[GGA-PBEsol] cubic MnFeCoSi (F4̄3m): Poisson's ratio (Hill) = 0.299, longitudinal sound velocity vl (polycrystalline) = 7.319 km s⁻¹, transverse elastic wave velocity in the polycrystal = 3.918 km s⁻¹, elastic-constant Debye temperature TD = 593.2 K
[r²SCAN] TiNiGe half-Heusler: Poisson's ratio (Hill) = 0.254, longitudinal sound velocity vl (polycrystalline) = 6.525 km s⁻¹, transverse elastic wave velocity in the polycrystal = 3.746 km s⁻¹, elastic-constant Debye temperature TD = 504.6 K
[HISS+SOC] cubic NbRu₃B (Pm3̄m): Poisson's ratio (Hill) = 0.227, longitudinal sound velocity vl (polycrystalline) = 7.575 km s⁻¹, transverse elastic wave velocity in the polycrystal = 4.503 km s⁻¹, elastic-constant Debye temperature TD = 633.2 K
[GGA-PBEsol] orthorhombic Cr₂FePd₂ (Cmcm): Poisson's ratio (Hill) = 0.359, longitudinal sound velocity vl (polycrystalline) = 5.386 km s⁻¹, transverse elastic wave velocity in the polycrystal = 2.525 km s⁻¹, elastic-constant Debye temperature TD = 363.1 K
[HSE] cubic ScZrRuCo (F4̄3m): Poisson's ratio (Hill) = 0.263, longitudinal sound velocity vl (polycrystalline) = 6.136 km s⁻¹, transverse elastic wave velocity in the polycrystal = 3.480 km s⁻¹, elastic-constant Debye temperature TD = 456.2 K
[GGA-PBEsol] CaIn2O4 (Fd-3m): Poisson's ratio (Hill) = 0.364, longitudinal sound velocity vl (polycrystalline) = 5.738 km s⁻¹, transverse elastic wave velocity in the polycrystal = 2.650 km s⁻¹, elastic-constant Debye temperature TD = 366.9 K
[LDA] Na3SH (Pm-3m): Poisson's ratio (Hill) = 0.202, longitudinal sound velocity vl (polycrystalline) = 5.826 km s⁻¹, transverse elastic wave velocity in the polycrystal = 3.562 km s⁻¹, elastic-constant Debye temperature TD = 464.9 K
[LDA] cubic Ba₂ScZrO₆ (Fm3̄m): Poisson's ratio (Hill) = 0.273, longitudinal sound velocity vl (polycrystalline) = 6.620 km s⁻¹, transverse elastic wave velocity in the polycrystal = 3.698 km s⁻¹, elastic-constant Debye temperature TD = 507.7 K
[SOGGA11] cubic BNbO₄ (F4̄3m): Poisson's ratio (Hill) = 0.376, longitudinal sound velocity vl (polycrystalline) = 8.492 km s⁻¹, transverse elastic wave velocity in the polycrystal = 3.788 km s⁻¹, elastic-constant Debye temperature TD = 482.5 K
[r²SCAN] antiperovskite La₃AlN (Pm3̄m): Poisson's ratio (Hill) = 0.229, longitudinal sound velocity vl (polycrystalline) = 4.767 km s⁻¹, transverse elastic wave velocity in the polycrystal = 2.826 km s⁻¹, elastic-constant Debye temperature TD = 312.8 K
[r²SCAN] orthorhombic Mg₂In (Immm): Poisson's ratio (Hill) = 0.320, longitudinal sound velocity vl (polycrystalline) = 4.179 km s⁻¹, transverse elastic wave velocity in the polycrystal = 2.151 km s⁻¹, elastic-constant Debye temperature TD = 253.7 K
[PET-OMAD-S (machine-learned potential)] zincblende cadmium(II) selenide: Poisson's ratio (Hill) = 0.369, longitudinal sound velocity vl (polycrystalline) = 3.538 km s⁻¹, transverse elastic wave velocity in the polycrystal = 1.611 km s⁻¹, elastic-constant Debye temperature TD = 177.8 K [expt.: CdSe (P63mc): Poisson's ratio 0.38 (polycrystal, 295 K, from pulse-echo speeds of sound), longitudinal speed of sound 3.86 km/s (single crystal, 300 K, piezoelectrically active mode), transverse speed of sound 1.59 km/s, Debye temperature 181 K]
[GGA-PBEsol] ZrRh2Ga (I4/mmm): Poisson's ratio (Hill) = 0.343, longitudinal sound velocity vl (polycrystalline) = 5.439 km s⁻¹, transverse elastic wave velocity in the polycrystal = 2.658 km s⁻¹, elastic-constant Debye temperature TD = 358.5 K
[HSE] Ba2GaSbO6 (Fm-3m): Poisson's ratio (Hill) = 0.265, longitudinal sound velocity vl (polycrystalline) = 6.220 km s⁻¹, transverse elastic wave velocity in the polycrystal = 3.518 km s⁻¹, elastic-constant Debye temperature TD = 495.4 K
[r²SCAN] cubic Sc₃SnO (Pm3̄m): Poisson's ratio (Hill) = 0.365, longitudinal sound velocity vl (polycrystalline) = 5.430 km s⁻¹, transverse elastic wave velocity in the polycrystal = 2.506 km s⁻¹, elastic-constant Debye temperature TD = 323.5 K
[GGA-PBEsol] orthorhombic AgCuGa₂ (Pmm2): Poisson's ratio (Hill) = 0.412, longitudinal sound velocity vl (polycrystalline) = 3.816 km s⁻¹, transverse elastic wave velocity in the polycrystal = 1.479 km s⁻¹, elastic-constant Debye temperature TD = 202.2 K